{"formula": "6H-ZnS", "sg": "P63mc", "case": "-1.5% uniaxial strain along [0001]", "xc": "LDA", "calculated band-gap energy [eV]": 2.18, "lab value": "unstrained ZnS (6H, P63mc): band gap 3.84 eV"}
{"formula": "PbGeO2", "sg": "#99", "xc": "rev-vdW-DF2", "formation energy per atom [eV atom⁻¹]": -1.23}
{"formula": "Cr9SmMg2", "sg": "#127", "xc": "PBE", "cell length a [angstrom]": 8.299, "c lattice constant [angstrom]": 5.143}
{"formula": "ordered Ge0.625Si0.375", "sg": "#156", "case": "-2.4% axial strain in the [0001] direction", "xc": "r²SCAN", "cell volume per atom [Å^3/atom]": 21.4}
{"formula": "CdCaF4", "sg": "#166", "case": "ε_biax = +2.25% in the (10-10) plane", "xc": "PET-OMat-S (machine-learned potential)", "cell volume per atom [Å^3/atom]": 14.2}
{"formula": "ordered SrZr0.5Ti0.5O3", "sg": "#225", "xc": "LDA+U", "remark": "doubtful: it includes the strain energy of another functional's geometry", "energy difference ΔE with respect to the P4/mmm phase [meV/atom]": -14.61}
{"formula": "cubic perovskite strontium stannate", "xc": "GLLB-SC", "calculated band-gap energy [eV]": 3.18, "lab value": "SrSnO3 (Pnma): optical gap 3.88 eV (298 K, direct allowed, undoped sample, UV-visible absorption)"}
{"formula": "PtAg", "sg": "#187", "xc": "PBEsol", "calculated band-gap energy [eV]": 0.00}
{"formula": "VSSe", "sg": "#156", "xc": "LDA", "mean density of states in a window of roughly ±0.4 eV centred on EF [states/eV per atom]": 0.754, "spin polarisation in the vicinity of the Fermi level [%]": -1.22, "maximum local spin moment [μ_B]": 0.183}
{"formula": "BiCuSe2", "sg": "#160", "xc": "SCAN", "remark": "doubtful: it includes the strain energy of another functional's geometry", "formation energy per atom [eV atom⁻¹]": -0.06, "lab value": "BiCuSe2 (phase not stated): formation enthalpy -105.9 kJ/mol (298 K, EMF)"}
{"formula": "2H-tungsten diselenide", "sg": "#194", "xc": "LDA", "lowest ω_opt(Γ) (< 0 if imaginary) [cm-1]": 24.69, "mean high-frequency relative permittivity": 12.90, "orientationally averaged refractive index in the long-wavelength limit": 3.591, "lab value": "refractive index 4.5 (at 589 nm, only one index listed)"}
{"formula": "delafossite silver indium oxide", "sg": "#166", "xc": "PET-OMat-S (machine-learned potential)", "cell volume per atom [Å^3/atom]": 15.4, "lab value": "volume 14.63 Å³/atom (diffraction)"}
{"formula": "Y2HgZrO6", "sg": "P21/c", "xc": "MACE-MPA-0+D3(BJ) (machine-learned potential)", "cell volume per atom [Å^3/atom]": 14.7}
{"formula": "NiPtFe2", "sg": "#65", "case": "-3% axial strain in the [001] direction", "xc": "LAK", "net magnetization [μ_B/atom]": 1.75}
{"formula": "CoMn", "sg": "R-3m", "case": "+3.6% shear strain between [11-20] and [0001]", "xc": "PBEsol", "remark": "doubtful", "maximum local spin moment [μ_B]": 0.000, "E_strain [meV/atom]": 6.014, "shear stress [GPa]": 5.299}
{"formula": "Pt3Se2Te4", "sg": "#12", "case": "C2/m atomic arrangement with 39% mixed pairs", "xc": "optB88-vdW", "remark": "doubtful: it includes the strain energy of another functional's geometry", "ΔE relative to the Cm configuration [meV/atom]": 10.57}
{"formula": "hcp yttrium", "xc": "r²SCAN", "cell volume per atom [Å^3/atom]": 33.5, "lab value": "volume 33.79 Å³/atom (diffraction)"}
{"formula": "Cr2RbKO3", "sg": "#166", "xc": "CHGNet 0.3.0 (machine-learned potential)", "C11 [GPa]": 70.53, "C12 [GPa]": 28.63, "C13 [GPa]": 4.37, "C33 [GPa]": 5.55, "C44 [GPa]": 0.01}
{"formula": "SnCoLa2O6", "sg": "#225", "xc": "MACE-MPA-0 (machine-learned potential)", "remark": "without LO-TO splitting", "highest-frequency Γ mode without LO–TO splitting [cm-1]": 727}
{"formula": "CuAuY2Sb4", "sg": "#115", "case": "ε_biax = +2% in the (001) plane", "xc": "PET-MAD-S 1.6 (machine-learned potential)", "cell volume per atom [Å^3/atom]": 23.8}
{"formula": "In4GaAlP6", "sg": "Cm", "case": "+3% uniaxial strain along [100], other dimensions held", "xc": "HSE06", "calculated band-gap energy [eV]": 1.69}
{"formula": "K2NiO2", "sg": "I4/mmm", "xc": "SevenNet-l3i5 (machine-learned potential)", "cell volume per atom [Å^3/atom]": 20.7, "lab value": "volume 20.06 Å³/atom (diffraction)"}
{"formula": "PbPS3", "sg": "P21/c", "xc": "PET-OMat-S (machine-learned potential)", "cell volume per atom [Å^3/atom]": 24.4}
{"formula": "Al2In4N3P3", "sg": "#8", "case": "shear strain of +4.5% between the [010] and [100] directions", "xc": "PBE", "average nearest-neighbour interatomic distance [angstrom]": 2.139, "distance from aluminum to the closest atom in its first coordination shell [angstrom]": 1.881, "longest Al–neighbour distance in the first coordination sphere [angstrom]": 2.003}
{"formula": "ordered Sc0.75In0.125Al0.125N", "sg": "#47", "case": "-1.5% axial strain in the [100] direction", "xc": "PET-OMat-S+D3(BJ) (machine-learned potential)", "cell volume per atom [Å^3/atom]": 11.0}
{"formula": "Zr2SnSiO8", "sg": "Pmmm", "case": "on the lattice of Ge2SnSiO8", "xc": "PBEsol", "average nearest-neighbour interatomic distance [angstrom]": 1.856, "mean distance between the zirconium site and the 6 closest atoms [angstrom]": 1.988}
{"formula": "MoS3", "case": "sheet", "xc": "HSE06@PBE", "calculated band-gap energy [eV]": 1.16}
{"formula": "Ag5Co3Ru2", "sg": "#187", "xc": "SevenNet-0 (machine-learned potential)", "lowest ω_opt(Γ) (< 0 if imaginary) [cm-1]": 17.71}
{"formula": "Bi2NiCoIn2", "sg": "#160", "case": "+1.5% axial strain in the [0001] direction", "xc": "PBEsol", "cell length a [angstrom]": 4.404, "c lattice constant [angstrom]": 22.56, "mass density [g/cc]": 10.06, "average nearest-neighbour interatomic distance [angstrom]": 2.671, "distance from nickel to the closest atom in its first coordination shell [angstrom]": 2.669, "longest Ni–neighbour distance in the first coordination sphere [angstrom]": 2.997}
{"formula": "B3P2As", "sg": "#44", "xc": "rev-vdW-DF2", "remark": "doubtful", "me* [m_0]": 0.31}
{"formula": "Pd3Na2Se4", "sg": "#70", "xc": "PET-OMAD-S (machine-learned potential)", "cell volume per atom [Å^3/atom]": 22.1}
{"formula": "SnCuP2", "sg": "#122", "xc": "MACE-MPA-0 (machine-learned potential)", "Hill-averaged shear modulus GH [GPa]": 23.03, "Hill-averaged Young's modulus [GPa]": 61.49, "C11 [GPa]": 80.06, "C12 [GPa]": 52.64, "C13 [GPa]": 51.58, "C33 [GPa]": 88.98}